First-principles data

crystal, symmetry, method, result, lab value
LiMg2Cd2P3, #11, PBEsol, theoretical E_g (direct) 0.69 eV, -
Ag2PdCl4, #14, HSE06, theoretical E_g (direct) 2.09 eV, -
Cs5CrS4, P42/nmc, PBE, theoretical E_g (direct) 0.29 eV, -
Mg3BN3, #194, r2SCANh, theoretical E_g (direct) 2.51 eV; density 2.42 g/cm³; energy above the convex hull of competing phases 20 meV per atom, "density 2.39 g/cm³ (hexagonal, Mg3BN3(I), low-pressure phase)"
K3Na(NO3)4, #148, r2SCANh, theoretical E_g (direct) 3.87 eV; density 2.14 g/cm³; energy above the convex hull of competing phases 17 meV per atom, -
Tl2HgGeS4, #121, HSE06+D3, theoretical E_g (direct) 1.45 eV; theoretical energy gap including spin-orbit interaction 1.22 eV; density 7.06 g/cm³; energy above the convex hull of competing phases 11 meV per atom, -
Lu3InO6, #146, HSE06, theoretical E_g (direct) 5.00 eV; density 9.06 g/cm³; energy above the convex hull of competing phases 38 meV per atom, -
CuScS2, #164, HSE06, theoretical E_g (direct) 1.61 eV, CuScS2 (P3m1): smallest direct gap 2.3 eV (optical absorption)
stibnite Sb2S3, -, HSE06, theoretical E_g (direct) 2.00 eV, "smallest direct gap 1.72 eV (single crystal, direct, optical absorption)"
LiVCl3, #194, r2SCAN+U+rVV10, theoretical E_g (direct) 3.36 eV, -
KBi(SO4)2, #155, HSE06, theoretical E_g (direct) 5.94 eV; density 3.91 g/cm³; energy above the convex hull of competing phases -7 meV per atom, -
CsPb2F5, #164, HSE06, theoretical E_g (direct) 5.01 eV, -